formula  symmetry  case  method  result  experiment
zinc-blende AlAs  -  -  HSEsol, of the electrons alone, at long wavelengths  Δn 0.000; refractive index (RI) 2.864  refractive index = 3.1 (zincblende, 300 K)
orthorhombic CuSr₂F₆  Cmce, orthorhombic  -  r2SCAN+U  theoretical density 4.37 g cm⁻³; energy above the lowest-energy combination of other phases 3 meV/atom  CuSr2F6 (P-4b2): density = 4.29 g/cm³ (powder, direct density measurement)
monoclinic Ga₂BeO₄  P2₁/m, monoclinic  -  DFT-r2SCAN  formation energy from the elements -2.29 eV atom⁻¹  -
monoclinic CdAgTlTe₃  Cm, monoclinic  temperature: 300  DFT-HSE06  lattice thermal cond. κ_latt ∥ c (T = 300 K, HSE06, Boltzmann eq.) 1.85 W/m-K  -
In2GeTe  I-42d  temperature: 300  DFT-HSE06  relative contribution of four-phonon processes to the scattering of heat-carrying modes at 300 K, from the Boltzmann transport equation with HSE06 19.0 %; thermal-conductivity-weighted median phonon mean free path at 300 K from HSE06 BTE calculations 96.7 nm  -
rhombohedral Ga₂Sr₃O₆  R3̄, rhombohedral  -  DFT-r2SCAN  electronic dielectric permittivity εel (r2SCAN meta-GGA) 3.21  -
Mn2SnS4  Pnma  -  DFT-r2SCAN  B0 57 GPa  -
orthorhombic IrNb₅  Cmmm, orthorhombic  (011) face  DFT-r2SCAN  E_vac − EF 3.67 eV  -
B20 RuSi  -  -  r2SCANh  calculated minimum direct band gap 0.83 eV; theoretical density 8.32 g cm⁻³; energy above the lowest-energy combination of other phases -93 meV/atom  band gap = 0.31 eV (activated resistivity), density = 8.3 g/cm³ (cubic, T^4)
AlV₄C₃ MAX phase  P6₃/mmc, hexagonal  (0001) face  DFT-r2SCAN  surface energy per unit area 2.43 J m⁻²  -
tetragonal Cu₄Rh  I4/m, tetragonal  (231) face  DFT-r2SCAN  E_vac − EF 4.76 eV  -
hexagonal Ru₃MoY₂  P6₃/mmc, hexagonal  -  r2SCAN+rVV10  formation energy from the elements -0.26 eV atom⁻¹  -
orthorhombic Nb₆BaO₁₆  Amm2, orthorhombic  -  r2SCANh  volume per atom 13.1 Å³ per atom  -
monoclinic In₂Ba₃P₄  C2/c, monoclinic  -  an optimally tuned hybrid with spin-orbit coupling  calculated band gap 1.88 eV  -
orthorhombic Sn₃Se₄  Pbam, orthorhombic  -  DFT-r2SCAN  volume per atom 30.8 Å³ per atom  -
Mn5PdS8  C2/m  -  r2SCANh  calculated band gap 0.00 eV  -
tetragonal SnCdCu₂Te₄  I4̄2m, tetragonal  -  r2SCAN+rVV10 with the gap of HSE06, with independent particles  imaginary refractive index k of the film at 193 nm 2.22; film refractive index at 193 nm 1.93; thickness giving an optical density (OD) of 3 at a wavelength of 193 nm 48 nm  -
BiSiTe3  P-31m  -  r2SCAN+rVV10  volume per atom 33.7 Å³ per atom  -
chalcopyrite InLiSe₂  -  -  AMSET without the carriers' screening of phonons (r2SCAN's bands fitted to HSE06's, with spin-orbit coupling)  Fröhlich scattering fraction for electrons in the impurity-free crystal at 600 K 97 %; ratio of the maximum n-type power factor along the best axis to the worst-axis power factor at the same carrier concentration (AMSET, 600 K) 1.2; AMSET power factor at 600 K and optimal electron doping along the most favourable axis 3.3 μW/(cm K²); electrical conductivity at an electron concentration of 10¹⁹ cm⁻³ and 600 K (AMSET) 58 S/cm; μn from AMSET at 600 K and 10¹⁹ electrons/cm³ 36 cm2/V·s  -
TlIn5S6  P21/m  (102) surface  DFT-r2SCAN  surface energy per unit area 0.29 J m⁻²  -
K2MgO2  Ibam  (211) surface  DFT-r2SCAN  surface energy per unit area 0.59 J m⁻²  -
tetragonal TaIrO₄  I4₁md, tetragonal  -  DFT-r2SCAN  volume per atom 11.3 Å³ per atom  -
rhombohedral YLa₃Se₆  R3̄, rhombohedral  -  r2SCAN+rVV10  magnetic moment 0.00 μ_B/atom  -
Ruddlesden–Popper Ti₂Sr₃O₇  -  -  Boltzmann equation in r2SCAN  coherence fraction κC/(κP + κC) at 300 K from r2SCAN BTE calculations 17.27 %; ratio of largest to smallest principal lattice thermal conductivity at 300 K from the phonon Boltzmann equation at the r²SCAN level 1.96; κ_lat along the lowest-conductivity axis (T = 300 K, BTE, r²SCAN) 2.93 W/m-K; mean relative spectral width of the phonon modes at 300 K from Boltzmann transport theory at the r²SCAN level 4.16 %; orientationally averaged κ_lat at 300 K from r2SCAN 4.79 W/m-K  -